B3LYP predicts that face-centered cubic metallic lead has an atomic volume of 33.1 A^3/atom. Experiment gives it a volume of 30.32 Å³/atom (diffraction). GGA-PBEsol gives spinel CdCr2Se4 (space group Fd-3m) an atomic volume of 21.7 A^3/atom. Measurements on it find a volume of 22.12 Å³/atom (diffraction). PBE+D3 gives c-indium(III) oxide an atomic volume of 13.4 A^3/atom. Measurements on it find a volume of 12.94 Å³/atom (diffraction). RPBE gives orthorhombic Ag₂PdO₂ (space group No. 71) an atomic volume of 15.2 A^3/atom. Experiment gives it a volume of 13.56 Å³/atom (diffraction). PBE+D3 gives orthorhombic La₄FeSb₂S₁₀ (space group No. 57) an atomic volume of 21.6 A^3/atom. In the lab, it shows a volume of 22.43 Å³/atom (293 K, diffraction). optB86b-vdW gives chalcopyrite manganese germanium diarsenide an atomic volume of 23.0 A^3/atom. r²SCAN gives rock-salt potassium bromide an atomic volume of 36.2 A^3/atom. When KBr (Fm-3m) is measured, the volume is 35.94 Å³/atom (diffraction). LAK predicts that Heusler Ni₂MnSn has an atomic volume of 14.4 A^3/atom. Experimentally, it has a volume of 13.91 Å³/atom (diffraction).